Calculated properties

Formula & Symmetry & Case & measured & Method & Remark & Result \\
\hline
ScVAs2Br2 & Pm & - & - & PET-OMat-S (machine-learned potential) & doubtful: it includes the strain energy of another functional's geometry & energy of formation -0.70 eV per atom \\
ordered GaP$_{0.75}$As$_{0.25}$ & #38 & Zn$_\text{Ga}$ (next to 2 As and 2 P), substitution level 1/16 & - & DFT-r2SCAN & - & substitution energy 0.92 eV \\
W$_{2}$Ge$_{3}$ & #139 & V$_\text{Ge}^{0}$ (14-fold site), supercell of 25 atoms, under germanium-rich conditions & - & SCAN & doubtful: it includes the strain energy of another functional's geometry & defect formation energy 1.67 eV \\
MgH2WO5 & P-1 & - & - & DFT-PBE & doubtful & hole mass (harmonic mean over directions) 7.157 m_e \\
K$_{4}$ZnP$_{2}$ & #166 & - & volume = 34.53 Å³/atom (diffraction) & PBEsol+D3(BJ) & - & volume 30.8 Å³ per atom \\
Si2CGe & Pmn21 & (100) surface, 8.5 Å film & - & DFT-PBEsol & - & ionization potential 4.83 eV \\
AuCu$_{2}$(11$\bar{2}$0) & #164 & 4.1 Å slab & - & PBE+D3(BJ) & doubtful: it includes the strain energy of another functional's geometry & surface energy 1.86 J/m² \\
Hf3N4 & Fd-3m & neutral N vacancy, 28-atom cell, N-rich & - & DFT-PBEsol & doubtful & defect formation energy 3.86 eV \\
CrSe2 & P63/mmc & neutral Se vacancy, under +1% of biaxial strain in the (0001) plane, 24-atom cell & - & rev-vdW-DF2 & doubtful & net spin moment of the cell 4.083 μB; largest spin moment on one atom 1.695 μB \\
B32 LiZn(111) & - & 14.2 Å slab & - & DFT-PBE & - & surface energy 0.69 J/m² \\
Sn$_{2}$ZrGeSi$_{4}$O$_{16}$ & #69 & - & - & MACE-MPA-0 (machine-learned potential) & doubtful: the cell and its end members may not have kept one structure & energy of mixing from SnGeSi2O8 and SnZrSi2O8 in the Pmmm structure 15.68 meV/atom \\
MgCr2O4 & I41/amd & neutral Cr-on-Mg antisite, 28-atom cell & - & DFT (LDA) & - & net spin moment of the cell 4 μB; largest spin moment on one atom 3.592 μB \\
HfSiO4 & F-43m & neutral Si vacancy, 24-atom cell, from the pure elements & - & AM05 & doubtful: it includes the strain energy of another functional's geometry & defect formation energy 16.40 eV \\
BaSeS(010) & #9 & 9.9 Å slab & - & DFT-PBEsol & - & ionization potential 4.39 eV \\
ordered MoAs$_{0.5}$P$_{0.5}$(010) & #26 & 12.8 Å slab & - & DFT (LDA) & doubtful: it includes the strain energy of another functional's geometry & surface energy 2.61 J/m² \\
ordered Zr$_{0.5}$Ti$_{0.5}$Si(100) & #31 & 3.7 Å slab & - & DFT-r2SCAN & doubtful: it includes the strain energy of another functional's geometry & surface energy 1.96 J/m² \\
Ba$_{2}$SrTi$_{3}$O$_{9}$ & #6 & Fe$_\text{Ti}$ (site 1 of 2), substitution level 1/6 & - & DFT-PBEsol & - & net spin moment of the cell 4 μB; largest spin moment on one atom 3.196 μB \\
Ti$_{2}$CN & #59 & - & - & DFT-PBE & doubtful: it includes the strain energy of another functional's geometry & energy of formation -1.33 eV per atom \\
Sc$_{9}$Al$_{6}$C$_{2}$N$_{13}$ & #8 & large pair separation & - & DFT-PBEsol & doubtful: the moment doesn't fit the electron count, so bands are partly filled on this k-mesh & net spin moment of the cell 0.613 μB; largest spin moment on one atom 0.080 μB \\
InSbSeTe2 & - & sheet & - & DFT-HSE06 & doubtful & electron affinity 4.78 eV \\
RuCoCu$_{2}$(11$\bar{2}$0) & #156 & 6.4 Å slab & - & DFT-PBEsol & - & surface energy 2.45 J/m² \\
zinc-blende Si$_{0.5}$Ge$_{0.5}$ & - & - & - & optB88-vdW & - & volume 21.9 Å³ per atom \\
PdPt$_{3}$GeSi$_{3}$ & #6 & - & - & DFT-PBE & - & density 11.24 g/cm³; mean distance to the nearest neighbour 2.456 Å; lattice constant a 5.685 Å; lattice constant b 3.624 Å; lattice constant c 6.087 Å; β of the conventional cell 90.16 ° \\
Ba$_{2}$PCl & #166 & - & - & SevenNet-l3i5+D3(BJ) (machine-learned potential) & - & energy of formation -1.77 eV per atom \\
wurtzite AlP & P63mc & (10-10) surface, 16.7 Å film & - & DFT-PBEsol & - & electron affinity 3.94 eV \\
Mo2AlN3 & R32 & - & - & DFT-PBEsol & - & theoretical band gap 0.00 eV \\
VTiTaC$_{3}$(110) & #107 & 6.5 Å slab & - & DFT-PBE & - & work function 3.78 eV \\
Be3ZnSTeSe2 & Cm & (010) surface, 7.6 Å film & - & HSE06@PBE & - & theoretical band gap 2.75 eV \\
Zr$_{2}$CN & #123 & V$_\text{N}^{0}$, 32-atom simulation cell, with respect to the elemental phases & - & DFT-PBEsol & - & defect formation energy 3.72 eV \\
rutile MgF2 & P42/mnm & O substituting for F, 1 in 16 & - & SevenNet-l3i5 (machine-learned potential) & - & substitution energy 4.09 eV \\
B20 PtGa & - & - & - & DFT-r2SCAN & doubtful & density of states within about 0.4 eV of the Fermi level 0.196 states/eV per atom \\
ordered In$_{0.6}$Ga$_{0.4}$As(11$\bar{2}$0) & #8 & 6.3 Å slab & - & DFT-r2SCAN & - & electron affinity 4.51 eV \\